Computed values

With DFT (r2SCAN), we obtain for the L12 YIn3 (111) surface (d_slab = 10.7 Å) a work function of 4.03 eV.
With DFT-LDA, we obtain for a substitutional vanadium impurity at the W site in a sheet of tungsten(IV) sulfide (14.3% V-doped) a work function of 5.93 eV.
With DFT (PBEsol), we obtain for the (11-20) surface of WMo3N4 (P-6m2) (7.1 Å film) a work function of 4.40 eV.
Calculations on a (100) film of ZrGa3 (about 10 Å thick, with Cd for the outermost Ga) with DFT-LDA yield a work function of 4.40 eV.
With DFT (r2SCAN), we obtain for the AgCuNiSn (110) surface (F-43m) (d_slab = 4.4 Å) a work function of 4.21 eV.
Calculations on the HfNi2GaAs (100) surface (I4mm) (d_slab = 3.8 Å) with DFT (PBE) yield a work function of 3.89 eV.
With DFT (PBEsol), we obtain for the TaWGeSi3 (010) surface (Amm2) (d_slab = 9.2 Å) a work function of 4.37 eV.
With DFT (PBEsol), we obtain for a (001)-oriented film of HfNi4As2 (film thickness ~8 Å, plane indexed on the ordered lattice, Pt replacing the outermost Ni atoms) a work function of 5.00 eV.
With optB88-vdW, we obtain for the Sc5InN6 (100) surface (C2/m) (d_slab = 4.8 Å) a work function of 3.73 eV.
Calculations on an atomically thin sheet of carbon (Fmmm) (5L) with r²SCAN+rVV10 yield a work function of 4.30 eV. In experiments on C (P63/mmc), the work function is 4.8 eV (film, 7 layers, Kelvin probe force microscopy in ultra-high vacuum).
Calculations on the HfZrNbN3 (11-20) surface (P3m1) (d_slab = 9.5 Å) with DFT-LDA yield a work function of 2.95 eV.
With DFT (PBEsol), we obtain for a (010) film of AuCuSn2 (about 11 Å thick ({0001} on the underlying hexagonal axes)) a work function of 4.50 eV.
With DFT (r2SCAN), we obtain for a (101)-oriented film of RuNi (~8 Å slab cut parallel to the {111} planes of the cubic parent structure) a work function of 5.15 eV.
With hybrid DFT (HSE06), we obtain for a (0001)-oriented film of elemental antimony (thickness of about 15 Å, with substitution of the outermost Sb by As) (remark: doubtful: this k-mesh is coarse for a metal) a work function of 5.05 eV.
Calculations on the hcp aluminium (11-20) surface (P6_3/mmc) (d_slab = 21.5 Å) with DFT (PBE) yield a work function of 4.10 eV. When Al (Fm-3m) is measured, the work function is 4.28 eV (clean metal electrode).
Calculations on the (100) surface of TaNbAsP (Imm2) (5.0 Å film) with DFT (PBEsol) yield a work function of 4.71 eV.